Calculated properties

When ordered PbHf₀.₅Zr₀.₅O₃ in No. 123 (pressure: 5 GPa) is calculated with DFT-PBE, the lattice parameter a is 4.129 Å, the c lattice constant is 8.261 Å, the mass per unit volume is 9.197 g/cm^3 and the average nearest-neighbor distance is 2.231 Å.
We ran DFT-PBE on Si2GeO6 in C2 and found that its lattice parameter a is 8.808 Å, its lattice constant b is 5.005 Å, its c lattice constant is 5.576 Å, its mass per unit volume is 3.038 g/cm^3, its average nearest-neighbor distance is 1.645 Å and its angle between the a and c axes of the conventional cell is 90.68 °.
We ran DFT-PBEsol on tetragonal PbTiO3 in P4mm (-0.8% uniaxial strain along [110]) and found that its lattice parameter a is 3.855 Å, its c lattice constant is 4.262 Å, its mass per unit volume is 7.945 g/cm^3, its average nearest-neighbor distance is 1.993 Å, its minimum first-shell coordination distance d_min of Pb is 2.499 Å and its maximum first-shell Pb–neighbour separation r_max is 2.784 Å. In the lab, unstrained PbTiO3 (P4mm) shows a density of 7.9 g/cm³ (single crystal). In the lab, unstrained PbTiO3 (tetragonal perovskite, P4mm) shows a = 3.904, c = 4.152 Å (300 K).
When Cd₃F₂Br₄ in No. 139 (+2.4% biaxial strain parallel to (001)) is calculated with DFT-PBEsol, the lattice parameter a is 8.111 Å, the c lattice constant is 8.428 Å, the mass per unit volume is 4.162 g/cm^3, the average nearest-neighbor distance is 2.410 Å, the minimum first-shell coordination distance d_min of F is 2.107 Å and the maximum first-shell F–neighbour separation r_max is 2.107 Å.
When MoTiTe₄ in No. 12 (+2% uniaxial strain parallel to [010]) is calculated with rev-vdW-DF2, the lattice parameter a is 27.92 Å, the lattice constant b is 3.666 Å, the c lattice constant is 6.301 Å, the mass per unit volume is 6.909 g/cm^3, the average nearest-neighbor distance is 2.753 Å and the minimum first-shell coordination distance d_min of Ti is 2.763 Å.
When ordered Mo₀.₅W₀.₅N in No. 187 is calculated with DFT-PBEsol, the lattice parameter a is 2.849 Å, the c lattice constant is 11.41 Å, the mass per unit volume is 12.74 g/cm^3, the average nearest-neighbor distance is 2.156 Å, the minimum first-shell coordination distance d_min of W is 2.143 Å and the maximum first-shell W–neighbour separation r_max is 2.184 Å.
When Sc2InAlO6 in P-6m2 (at 16 GPa) is calculated with DFT (LDA), the lattice parameter a is 3.293 Å, the c lattice constant is 11.28 Å, the mass per unit volume is 5.138 g/cm^3, the average nearest-neighbor distance is 1.936 Å and the average nearest-neighbor distance at the 5-coordinate In site is 1.978 Å.
When V₂TiNbSi₄ in No. 47 (-1% biaxial strain parallel to (010)) is calculated with DFT-PBEsol, the lattice parameter a is 3.377 Å, the lattice constant b is 4.354 Å, the c lattice constant is 7.386 Å, the mass per unit volume is 5.427 g/cm^3, the average nearest-neighbor distance is 2.471 Å and the minimum first-shell coordination distance d_min of Nb is 2.577 Å.
When Ni8In3Bi in P-6m2 (at 1.5 GPa) is calculated with DFT-PBE, the lattice parameter a is 4.334 Å, the c lattice constant is 10.58 Å, the mass per unit volume is 9.868 g/cm^3, the average nearest-neighbor distance is 2.533 Å, the minimum first-shell coordination distance d_min of In is 2.502 Å and the maximum first-shell In–neighbour separation r_max is 2.821 Å.
We ran DFT-PBE on Fe6GaSn in P-6m2 (at 7.5 GPa) and found that its lattice parameter a is 5.235 Å, its c lattice constant is 4.215 Å, its mass per unit volume is 8.689 g/cm^3, its average nearest-neighbor distance is 2.510 Å, its minimum first-shell coordination distance d_min of Fe is 2.428 Å and its maximum first-shell Fe–neighbour separation r_max is 2.807 Å.
When Nb₃CoS₆ in No. 182 (+3% biaxial strain parallel to (0001)) is calculated with DFT-PBEsol, the lattice parameter a is 5.853 Å, the c lattice constant is 11.24 Å, the mass per unit volume is 5.279 g/cm^3, the average nearest-neighbor distance is 2.355 Å, the minimum first-shell coordination distance d_min of S is 2.304 Å and the maximum first-shell S–neighbour separation r_max is 2.489 Å. Experiment gives unstrained Nb3CoS6 (P6322) a density of 5.14 g/cm³ (X-ray). Experiment gives unstrained Nb3CoS6 (ordered 2s-NbS2 superstructure, P6322) a = 5.768, c = 11.886 Å (X-ray powder diffraction).
We ran DFT-r2SCAN on ordered RuGe₀.₂₅Si₀.₇₅ in No. 146 (-1.2% uniaxial strain parallel to [0001]) and found that its lattice parameter a is 6.704 Å, its c lattice constant is 8.193 Å, its mass per unit volume is 8.765 g/cm^3, its average nearest-neighbor distance is 2.396 Å, its minimum first-shell coordination distance d_min of Si is 2.392 Å and its maximum first-shell Si–neighbour separation r_max is 2.965 Å.